Calculated properties

compound  symmetry  system  method  remark  result  measured
PdSn3  Cmce, orthorhombic  (001)-plane biaxial strain: +1%  r2SCAN  -  lattice constant a 17.50 Å; lattice constant b 6.574 Å; lattice constant c 6.486 Å; density 8.235 g/cm³; mean distance to the nearest neighbour 2.817 Å; shortest distance from Pd to its first shell of neighbours 2.804 Å  PdSn3 (Cmce): a = 17.147, b = 6.458, c = 6.488 Å (diffraction, on the paper's own axes)
NbPtSe6Sn  R3, rhombohedral  under 1 GPa  r2SCAN+D3(BJ)  -  lattice constant a 6.519 Å; lattice constant c 17.27 Å; density 6.902 g/cm³; mean distance to the nearest neighbour 2.534 Å; mean distance from the Nb site to its 6 nearest neighbours 2.603 Å  -
BaCuSn2  Cmcm, orthorhombic  -  PBEsol  -  lattice constant a 4.735 Å; lattice constant b 19.23 Å; lattice constant c 4.624 Å; density 6.913 g/cm³; mean distance to the nearest neighbour 2.862 Å  -
La4FeCuCo2Ge8  Cm  at 5 GPa  r2SCAN  -  lattice constant a 8.503 Å; lattice constant b 8.359 Å; lattice constant c 8.641 Å; density 7.665 g/cm³; mean distance to the nearest neighbour 2.528 Å; shortest distance from Ge to its first shell of neighbours 2.263 Å  -
Lu6N2O3  C2/m, monoclinic  (100)-plane biaxial strain: -1.5%  r2SCAN  -  lattice constant a 5.815 Å; lattice constant b 9.832 Å; lattice constant c 5.679 Å; density 12.18 g/cm³; mean distance to the nearest neighbour 2.295 Å; shortest distance from Lu to its first shell of neighbours 2.276 Å  -
Ag2CoCu3Sn6  P3m1, trigonal  -  r2SCAN  -  lattice constant a 4.136 Å; lattice constant c 15.95 Å; density 8.278 g/cm³; mean distance to the nearest neighbour 2.620 Å  -
Ag4Cl5Cu  R3m, rhombohedral  (0001)-plane biaxial strain: +1.6%  HSE06  -  lattice constant a 4.189 Å; lattice constant c 51.74 Å; density 4.260 g/cm³; mean distance to the nearest neighbour 2.536 Å; shortest distance from Cl to its first shell of neighbours 2.353 Å; longest distance from Cl to its first shell of neighbours 2.614 Å  -
S2Se4Ti2V  P3m1, trigonal  -  r2SCAN+D3(BJ)  -  lattice constant a 3.384 Å; lattice constant c 19.14 Å; density 4.608 g/cm³; mean distance to the nearest neighbour 2.499 Å  -
Al7Nb2Ni2Ta  Cm, monoclinic  +3% uniaxial deformation along [010]  r2SCAN  -  lattice constant a 13.48 Å; lattice constant b 5.555 Å; lattice constant c 4.890 Å; density 6.115 g/cm³; mean distance to the nearest neighbour 2.643 Å; shortest distance from Al to its first shell of neighbours 2.591 Å  -
CoFeNi2  Pmm2, orthorhombic  -  PBEsol  -  lattice constant a 3.478 Å; lattice constant b 3.491 Å; lattice constant c 6.959 Å; density 9.124 g/cm³; mean distance to the nearest neighbour 2.450 Å; shortest distance from Co to its first shell of neighbours 2.445 Å  -
CdHg4Se2Te3  C2/m, monoclinic  under 6 GPa  r2SCAN  -  lattice constant a 13.57 Å; lattice constant b 4.072 Å; lattice constant c 10.06 Å; density 9.913 g/cm³; mean distance to the nearest neighbour 2.844 Å; shortest distance from Cd to its first shell of neighbours 2.845 Å  -
NiPd  Pmma, orthorhombic  under 9 GPa  PBEsol  -  lattice constant a 4.207 Å; lattice constant b 2.643 Å; lattice constant c 4.366 Å; density 11.30 g/cm³; mean distance to the nearest neighbour 2.513 Å; mean distance from the Pd site to its 12 nearest neighbours 2.587 Å  -
Nb6PbS16  Amm2, orthorhombic  under 4 GPa  r2SCAN  -  lattice constant a 4.628 Å; lattice constant b 12.55 Å; lattice constant c 17.01 Å; density 4.294 g/cm³; mean distance to the nearest neighbour 2.378 Å; shortest distance from Pb to its first shell of neighbours 2.986 Å  -
Hf4BP3  Pm-3m  at 6 GPa  r2SCAN  -  lattice constant a 5.073 Å; density 10.40 g/cm³; mean distance to the nearest neighbour 2.536 Å; shortest distance from P to its first shell of neighbours 2.536 Å; longest distance from P to its first shell of neighbours 2.536 Å; change in volume -3.432 %  -
BaCd2P2  P-3m1, trigonal  (11-20)-plane biaxial strain: -1.5%  r2SCAN  -  lattice constant a 4.386 Å; lattice constant c 7.487 Å; density 5.579 g/cm³; mean distance to the nearest neighbour 2.758 Å; shortest distance from Cd to its first shell of neighbours 2.644 Å; longest distance from Cd to its first shell of neighbours 2.740 Å  unstrained BaCd2P2 (P-3m1): a = 4.402 Å (powder, Guinier X-ray diffraction)
PbSe3SnZn  I4mm, tetragonal  under 2 GPa  r2SCAN  -  lattice constant a 4.184 Å; lattice constant c 17.19 Å; density 6.934 g/cm³; mean distance to the nearest neighbour 2.597 Å; shortest distance from Zn to its first shell of neighbours 2.442 Å; longest distance from Zn to its first shell of neighbours 2.483 Å  -
Co4PdPt  Cm  spins ferromagnetic  r2SCAN  -  lattice constant a 8.554 Å; lattice constant b 2.630 Å; lattice constant c 7.281 Å; density 11.93 g/cm³; mean distance to the nearest neighbour 2.509 Å; β of the conventional cell 114.1 °  -
monochlorogermane  Cmc21, orthorhombic  under 2 GPa  HSE06+D3  -  lattice constant a 6.717 Å; lattice constant b 5.273 Å; lattice constant c 7.970 Å; density 2.614 g/cm³; mean distance to the nearest neighbour 1.648 Å; shortest distance from Ge to its first shell of neighbours 1.509 Å  -
Mg2O5Sc2  P63/mmc, hexagonal  -4.5% uniaxial deformation along [1-100]  HSE06  -  lattice constant a 3.267 Å; lattice constant c 22.67 Å; density 3.343 g/cm³; mean distance to the nearest neighbour 1.980 Å; shortest distance from Sc to its first shell of neighbours 1.922 Å; longest distance from Sc to its first shell of neighbours 2.205 Å  -
AgBaLuS3  Cmcm, orthorhombic  (001)-plane biaxial strain: +0.5%  r2SCAN  -  lattice constant a 4.100 Å; lattice constant b 13.76 Å; lattice constant c 10.20 Å; density 5.965 g/cm³; mean distance to the nearest neighbour 2.641 Å; shortest distance from Ag to its first shell of neighbours 2.481 Å  -
Cd5OTe4  I-4m2  at 0.5 GPa  r2SCAN  -  lattice constant a 4.478 Å; lattice constant c 29.78 Å; density 6.055 g/cm³; mean distance to the nearest neighbour 2.663 Å; shortest distance from Te to its first shell of neighbours 2.807 Å; longest distance from Te to its first shell of neighbours 2.831 Å  -
Nb3VO10  P1  -1.6% biaxial strain in the (001) plane  r2SCAN  -  lattice constant a 4.755 Å; lattice constant b 5.428 Å; lattice constant c 6.768 Å; density 5.116 g/cm³; mean distance to the nearest neighbour 1.817 Å; shortest distance from Nb to its first shell of neighbours 1.779 Å  -
F6Mg2Sn  P-62m, hexagonal  -  PBEsol  -  lattice constant a 5.101 Å; lattice constant c 5.407 Å; density 3.833 g/cm³; mean distance to the nearest neighbour 2.054 Å; shortest distance from Sn to its first shell of neighbours 2.441 Å; longest distance from Sn to its first shell of neighbours 2.441 Å  -
Ta3W13  Amm2, orthorhombic  -1% uniaxial deformation along [010]  r2SCAN  -  lattice constant a 6.403 Å; lattice constant b 8.943 Å; lattice constant c 9.071 Å; density 18.75 g/cm³; mean distance to the nearest neighbour 2.742 Å; shortest distance from W to its first shell of neighbours 2.729 Å  -
AuIn2  Pnma, orthorhombic  (010)-plane biaxial strain: +1%  r2SCAN  -  lattice constant a 7.595 Å; lattice constant b 4.124 Å; lattice constant c 8.702 Å; density 10.40 g/cm³; mean distance to the nearest neighbour 2.841 Å; shortest distance from In to its first shell of neighbours 2.760 Å  unstrained AuIn2 (Fm-3m): density = 10.3 g/cm³
CoNi5O8  F-43m, cubic  -  PBEsol  doubtful  lattice constant a 8.038 Å; density 6.143 g/cm³; mean distance to the nearest neighbour 1.886 Å; shortest distance from Ni to its first shell of neighbours 1.875 Å; longest distance from Ni to its first shell of neighbours 1.945 Å  -
C8H26Al2N4  P-1, triclinic  (001)-plane biaxial strain: -1%  HSE06+D3  -  lattice constant a 6.013 Å; lattice constant b 6.765 Å; lattice constant c 8.576 Å; density 1.185 g/cm³; mean distance to the nearest neighbour 1.179 Å; shortest distance from C to its first shell of neighbours 1.090 Å  -
Co2ScTi  P4/mmm, tetragonal  -  PBEsol  -  lattice constant a 2.989 Å; lattice constant c 6.135 Å; density 6.383 g/cm³; mean distance to the nearest neighbour 2.571 Å  -
Sc4RuCo  I422  at 4 GPa  r2SCAN  -  lattice constant a 6.233 Å; lattice constant c 5.695 Å; density 5.102 g/cm³; mean distance to the nearest neighbour 2.700 Å; shortest distance from Sc to its first shell of neighbours 2.700 Å; longest distance from Sc to its first shell of neighbours 2.700 Å  -
Cu2GeHgSe3Te  Cm, monoclinic  -  r2SCAN  -  lattice constant a 8.354 Å; lattice constant b 8.327 Å; lattice constant c 6.981 Å; density 6.466 g/cm³; mean distance to the nearest neighbour 2.467 Å; β of the conventional cell 126.0 °  -
GeIn4STe6  P-3m1  -2% biaxial strain in the (0001) plane  r2SCAN+rVV10  -  lattice constant a 4.102 Å; lattice constant c 23.76 Å; density 6.376 g/cm³; mean distance to the nearest neighbour 2.863 Å; shortest distance from Ge to its first shell of neighbours 2.924 Å; longest distance from Ge to its first shell of neighbours 2.924 Å  -
AlPtTi  P63/mmc, hexagonal  -  r2SCAN  -  lattice constant a 4.407 Å; lattice constant c 5.440 Å; density 9.796 g/cm³; mean distance to the nearest neighbour 2.603 Å  a = 4.393, c = 5.484 Å (single crystal, single-crystal X-ray diffraction)